First-principles data

Task: estimate the PBEsol result for orthorhombic Ti$_{3}$SnO$_{8}$ (#65).
Answer: lowest optical phonon at the zone centre (negative if imaginary) -38.02 cm⁻¹ and mean electronic relative permittivity 6.836

Task: estimate the PET-MAD-S 1.6 (machine-learned potential) result for trigonal B$_{4}$PAsSb$_{2}$ (#156) (remark: without LO-TO splitting).
Answer: highest zone-center phonon frequency 756 cm-1

Task: estimate the PBE result for monoclinic MoP$_{2}$ (#12).
Answer: volume 14.8 Å³/atom

Task: estimate the PET-OMAD-S (machine-learned potential) result for monoclinic SiSn (#8) (ε$_{biax}$ = +1% in the (100) plane).
Answer: volume 27.0 Å³/atom

Q: What does r2SCAN+rVV10 give for MoReTe4 (R3m)?
A: The density of states within about 0.2 eV of the Fermi level is 0.674 states/eV per atom.

Task: estimate the PBEsol result for orthorhombic Ni$_{5}$CoFe$_{2}$ (#47) (ε$_{biax}$ = -1.6% in the (100) plane).
Answer: lattice constant a 3.533 Å, lattice constant b 3.467 Å, lattice constant c 6.822 Å, density 9.222 g/cm³, mean distance to the nearest neighbour 2.428 Å and shortest distance from Fe to its first shell of neighbours 2.421 Å

Q: What does r²SCAN give for hexagonal GeTiO$_{4}$ (#186)?
A: The lattice constant a is 5.764 Å, the lattice constant c is 9.400 Å, the density is 2.265 g/cm³ and the mean distance to the nearest neighbour is 1.743 Å.

Q: What does PET-MAD-S 1.6 (machine-learned potential) give for L12 AgPt$_{3}$ (#221)?
A: The volume is 15.7 Å³/atom.
When it is measured, the volume is 14.83 Å³/atom (diffraction).

Q: What does PBE+D3(BJ) give for hexagonal MoWS$_{2}$Se$_{2}$ (#187) (ε$_{biax}$ = +2.4% in the (0001) plane) (remark: without LO-TO splitting)?
A: The highest zone-center phonon frequency is 442 cm-1.

Q: What does PET-OMat-S (machine-learned potential) give for tetragonal Zn$_{2}$EuGe$_{2}$ (#129) (ε$_{biax}$ = +4.5% in the (110) plane)?
A: The volume is 21.3 Å³/atom.

Task: estimate the PBEsol result for a sheet of VAsBr (under an in-plane biaxial strain of +1%).
Answer: density of states within about 0.2 eV of the Fermi level 0.839 states/eV per atom, spin polarisation near the Fermi level -31.51 %, largest spin moment on one atom 0.448 μB, energy relative to the unstrained cell 1.666 meV/atom and mean in-plane stress, positive in tension 0.909 N/m

Q: What does WC give for rhombohedral Bi$_{2}$AlIn (#166) (remark: doubtful: it includes the strain energy of another functional's geometry)?
A: The formation energy is 0.11 eV/atom.

Q: What does PET-OMat-S (machine-learned potential) give for SiNbCN (R3m)?
A: The volume is 9.7 Å³/atom.

Q: What does LDA give for tetragonal MoTaC$_{2}$ (#123) (remark: doubtful: it includes the strain energy of another functional's geometry)?
A: The formation energy is -0.27 eV/atom.

Task: estimate the PBE+D3(BJ) result for monoclinic ReMoW$_{2}$Se$_{8}$ (#6) (-2.4% uniaxial deformation along [100]).
Answer: longest distance from Mo to its first shell of neighbours 2.781 Å and mean transverse strain 0.681 %

Task: estimate the SevenNet-l3i5 (machine-learned potential) result for monoclinic WSiC$_{2}$ (#6) (+1.5% uniaxial deformation along [010]).
Answer: volume 11.7 Å³/atom